DFT results

Y$_6$GaSe$_2$S$_3$ (C2/m, monoclinic) | r²SCAN+rVV10 | modulus of elasticity in shear 54 GPa | Young's modulus E 134 GPa
PrMnO$_4$(100) slab (I4$_1$/amd, tetragonal) | HSE06, as a correction to r²SCAN+rVV10 (remark: 4f levels left out) | HSE06 ionization potential 7.52 eV | depth of the HSE06 conduction band minimum below the vacuum level 4.31 eV
MgHg$_2$Se$_2$S (Cmc2$_1$, orthorhombic) | r²SCAN | atomic volume 27 Å^3/atom
K$_2$HgO$_2$ (I4/mmm, tetragonal) | r²SCAN+rVV10 | bulk modulus K 37 GPa
Sr$_3$In$_2$UO$_9$(001) slab (P2$_1$/c, monoclinic) | r²SCAN | surface energy σ 1.1 J/m^2
Sr$_2$Mg$_{12}$Ag$_7$ (P-6, hexagonal) | r²SCAN+rVV10 | atomic volume 22 Å^3/atom
α-AgVO3 (C2/c) | HSE | theoretical smallest direct band-gap energy E$_g$,dir 3.34 eV | theoretical E$_{gap}$ with SO coupling 3.08 eV
HgTe (F-43m, cubic) | r²SCAN | atomic volume 35 Å^3/atom; vs expt.: volume 34.01 Å³/atom (diffraction)
Cs2SCl6 (Fm-3m) | r²SCAN+rVV10 | crystal density 3.27 g/cm3 | energy above the convex hull of competing phases -81 meV/atom | cohesive energy of the solid 2.70 eV per atom
Mo15N16 (Cm) | r²SCAN | net magnetization 0.0 Bohr magnetons per atom
B2 RhZn(110) slab, sites: 2 | the study of adsorption in the RPA (on RPBE's orbitals and structures) | RPA energy of H at the top site relative to its most stable non-top site 0.41 eV | RPA energy of CO bound to a single surface atom minus that at its lowest-energy other site -0.31 eV
Ba$_{16}$Mn$_7$VO$_{32}$ (C2/m, monoclinic) | r²SCAN+U | maximum magnetic moment on an individual atom 3.16 μB | saturation magnetic polarisation J$_s$ 0.00 T | energy of the lowest non-ferromagnetic order relative to the ferromagnetic state -4 meV per magnetic atom
Y$_3$Ge$_6$N$_{11}$ (P4bm, tetragonal) | r²SCAN+rVV10 | net magnetization 0.0 Bohr magnetons per atom
La$_9$InTe$_{14}$ (P1, triclinic) | r²SCAN+rVV10 | modulus of elasticity in shear 18 GPa | Young's modulus E 48 GPa
Fe12GaSi3 (R-3m), (11-23) surface | r²SCAN | surface energy σ 2.1 J/m^2
(110)-oriented Y5AuTe4 surface (I4/m) | r²SCAN+rVV10 | E$_{vac}$ − E$_F$ 3.3 eV